First-principles data

Compound	Symmetry	System	Theory	Remark	Result	experimental value
Cs1 O12 Se2 Ta3	No. 164	-	optB86b-vdW	-	mean atomic volume 15.6 Å^3/atom	volume 15.47 Å³/atom (293 K, diffraction)
2H-tungsten diselenide	-	-	B3LYP	it relaxed far from the starting structure; the highest polar mode's	ν<sub>TO</sub>(Γ) 302 1/cm	-
spinel sodium tungstate	-	-	HSE06 hybrid DFT	-	ion-clamped dielectric constant 2.63	-
cobalt diphosphide	No. 14	-	r2SCAN-L	-	lattice constant a 5.553 Å; unit-cell edge length b 5.551 Å; lattice parameter c 5.616 Å; β 114.16 degrees	a = 5.55, b = 5.54, c = 5.61 Å (powder, on the paper's own axes)
kotoite-type nickel orthoborate	-	-	B3LYP	-	theoretical bandgap energy 4.63 eV	-
delta-aluminum oxyhydroxide	No. 31	-	HSE06+D3	-	enthalpy of formation -2.43 eV/atom	AlO(OH) (boehmite, Cmcm): formation enthalpy -986.8 kJ/mol (298 K)
orthorhombic Ag<sub>8</sub>SnSe<sub>6</sub>	-	-	BEEF-vdW	-	mean atomic volume 24.9 Å^3/atom	volume 22.80 Å³/atom (diffraction)
Hg3 S4 Tl2	No. 15	geometry optimized at the r²SCAN+rVV10 level	mTASK	-	theoretical bandgap energy 2.55 eV	optical gap 2.05 eV (at an unstated temperature)
kesterite-type copper zinc germanium sulfide	-	-	revPBE+D3	-	theoretical bandgap energy 0.79 eV	band gap 2.11 eV (10 K, optical transmission)
diamond cubic Si	Fd-3m	-	RPBE	-	elastic stiffness coefficient c<sub>33</sub> 149 GPa; elastic stiffness coefficient c<sub>44</sub> 73.6 GPa; elastic stiffness coefficient c<sub>66</sub> 73.6 GPa	C33 165.7 GPa (single crystal, literature standard; sample axes, axes 1 and 2 not cube axes), C44 79.6 GPa (diamond, single crystal, pure)
zirconium tin carbide MAX phase	-	-	r2SCANh	-	K<sub>0</sub> 138 GPa	-
fcc calcium	-	-	optB86b-vdW	-	elastic stiffness coefficient c<sub>33</sub> 22.5 GPa; elastic stiffness coefficient c<sub>44</sub> 12.2 GPa; elastic stiffness coefficient c<sub>66</sub> 12.2 GPa	C44 16.3 GPa (fcc, single crystal, 295 K)